| formula | space group | case | measured | method | remark | result |
|---|---|---|---|---|---|---|
| 2H-Si0.5Ge0.5(10-10) surface | - | H-terminated 6.8 Å slab | - | HSE06@PBE | doubtful: the k-mesh, or the interpolation on it, may be too coarse | E_vac − E_CBM 3.17 eV |
| GaAlAs2 | Cm | (010) surface, 10.1 Å film | - | HSE06@PBE | - | ionisation energy 5.51 eV |
| 2H graphite (carbon) | - | 2D sheet, 2-layer-thick film | C (graphene, P63/mmc): work function 4.34 eV (monolayer, film) | MS2 | doubtful | vacuum work function 4.08 eV |
| β-hafnium nitride iodide | - | 2D sheet, layer number N = 1 | - | DFT-LDA | - | energy of cleavage 0.16 J m⁻² |
| InAlPAs | R3m | neutral Al vacancy, 28-atom cell, from the pure elements | - | GGA-PBE | - | formation energy E_f 3.89 eV |
| moly disulfide | - | 2D sheet | - | RPBE | - | ionisation energy 5.83 eV |
| β-cobalt metal(110) surface | - | film 4.9 angstroms in thickness | - | GGA-PBEsol | - | average nearest-neighbor distance 2.363 Å; distance between the top and bottom atomic planes of the slab 3.414 Å; minimum atomic pair distance r_min 2.363 Å |
| HfZr2In3C6 | Pm | - | - | rev-vdW-DF2 | doubtful: it includes the strain energy of another functional's geometry | formation energy from the elements 0.36 eV/atom |